| compound | symmetry | system | theory | remark | net magnetization [μB per atom] | experiment |
|---|---|---|---|---|---|---|
| Mo3Mn2NiB | Fd-3m | - | GGA-PBE | - | 0.0 | - |
| FeCoNi | I4mm | - | revTPSS | - | 1.7 | Fe0.3333Co0.3333Ni0.3333 (alloy, Fm-3m): saturation moment per atom = 1.7 μB (5 K, SQUID magnetometry) |
| EuCoGa4 | Cmcm | - | PBE+U | - | 1.2 | - |
| CoNi2Pd | Cmmm | - | GGA-PBE | - | 0.9 | - |
| CaY2CrO6 | R-3 | -1% (0001) biaxial strain | BLYP | - | 0.2 | - |
| Mn5Co3N2 | Pmm2 | strained +2.4% in shear between [010] and [100] | DFT-LDA | doubtful | 0.7 | - |
| KCuMnN2 | P-4m2 | - | GGA-PBE | - | 0.6 | - |
| L21 Co2FeSi | - | - | RPBE | - | 1.4 | saturation moment per atom = 1.5 μB (L2_1 Heusler) |
| Sr2HfRuO6 | I4/m | +2% (001) biaxial strain | GGA-PBEsol | - | 0.2 | - |
| PtCo2Ni | P3m1 | - | GGA-PBEsol | doubtful | 1.1 | - |
| ZrMn6Al3As3 | P-6m2 | (0001) biaxial strain, ε∥ = +4.5%, ε⊥ = 0 | GGA-PBEsol | - | 1.0 | - |
| MnPdNi2 | R3m | - | DFT-LDA | not the ground state | 0.2 | - |
| Zn2TiMnO6 | P4/mmm | constrained to the Cd2TiMnO6 lattice | GGA-PBE | - | 0.3 | - |
| VSeTe | P-3m1 | constrained to the MoSeTe lattice | rev-vdW-DF2 | - | 0.3 | - |
| VZr | Pm-3m | - | GGA-PBE | not the ground state | 1.1 | - |
| SbCrN | P4/nmm | - | rSCAN | - | 0.2 | - |
| Ge2TiSbTe5 | P3m1 | -1% uniaxial strain along [11-20] | rev-vdW-DF2 | - | 0.1 | - |
| vanadium(IV) oxide | I4_1/a | constrained to the NbO2 lattice | GGA-PBE | - | 0.3 | - |
| TiNbO4 | I-4m2 | - | GGA-PBE | - | 0.1 | - |
| LaGdCuO4 | I4mm | - | r²SCAN | - | 1.0 | - |
| Cu2HfVO4 | P4/mmm | at 16 GPa | GGA-PBEsol | - | 0.3 | - |
| Co5Cu3 | Fmm2 | - | revPBE | - | 1.0 | - |
| T′-phase Eu2CuO4 | - | - | GGA-PBEsol | - | 1.7 | - |
| triiron tetraoxide | F-43m | - | r²SCAN | - | 1.3 | Fe3O4 (Fd-3m): saturation moment per atom = 0.586 μB (approximate) |
| Fe6CoPt | P4/mmm | +1% (001) biaxial strain | GGA-PBE | - | 2.3 | - |
| Ni | Fm-3m | +0.8% biaxial strain in the (111) plane | GGA-PBEsol | - | 0.6 | unstrained Ni (Fm-3m): saturation moment per atom = 0.606 μB (at absolute zero) |
| vanadium(IV) sulfide | - | 2D slab, both in-plane lattice constants changed by +2% | r²SCAN | - | 0.3 | - |
| Fe4Co3Pd | P4/mmm | - | GGA-PBE | - | 2.1 | - |
| CoCu2In | P4mm | - | GGA-PBEsol | - | 0.1 | - |
| Ba2MnHgS4 | P4/mmm | opposite spins on successive (001) layers | GGA-PBE | - | 0.0 | - |
| Hf2CoPd3Si4 | C222 | - | GGA-PBE | - | 0.1 | - |
| FeIr3Sn4 | R3 | - | RPBE | not the ground state | 0.2 | - |